First-principles data

HSE12 run on MgCdY6Sn4 (space group P4/mmm) finished: volume = 27 Å³/atom
DFT (LDA) run on PtSeS (space group P2/m), P2/m-ordered, unlike-pair fraction 67% finished: calculated smallest direct gap = 0.767 eV
DFT-PBEsol run on K2UO4 (space group Cmmm) finished: volume = 21 Å³/atom [measured: K2UO4 (I4/mmm): volume = 17.62 Å³/atom (diffraction)]
r²SCAN+D3(BJ)-ATM run on C18H4Cl4As4S4 (space group P-1), under 2 GPa pressure finished: calculated band gap = 0.8 eV
DFT-PBEsol run on RbMnBi (space group P4/nmm) (remark: not the ground state) finished: lattice constant a = 4.772 Å, lattice constant c = 8.610 Å, density = 5.917 g/cm³, mean distance to the nearest neighbour = 3.112 Å [measured: a = 4.785 Å (powder, 4.2 K, neutron diffraction)]
hybrid DFT (HSE06) run on SbBPAs (space group R3m) (remark: doubtful: it includes the strain energy of another functional's geometry) finished: formation energy = 0.0 eV/atom
rSCAN run on Mo3Ag4Cu (space group P2/m) finished: density of states within about 0.2 eV of the Fermi level = 0.760 states/eV per atom
hybrid DFT (HSE06) run on Al2ZnSnN4 (space group Pm) finished: calculated smallest direct gap = 2.086 eV, hole mass (harmonic mean over directions) = 0.648 m_e
DFT-PBEsol run on CoFe2 (space group Cmcm) (remark: doubtful) finished: volume = 10 Å³/atom
MS-PBEl run on HfTa2TiO8 (space group P2/m), under 7.5 GPa pressure finished: magnetic moment = 0.1 μB/atom
DFT (r2SCAN) run on MnPt3Pd (space group Imm2) (remark: not the ground state) finished: density of states within about 0.2 eV of the Fermi level = 0.980 states/eV per atom, spin polarisation near the Fermi level = 14.42 %, largest spin moment on one atom = 3.906 μB
TASK run on WMo2Ru3 (space group P-6m2) finished: density of states within about 0.2 eV of the Fermi level = 0.793 states/eV per atom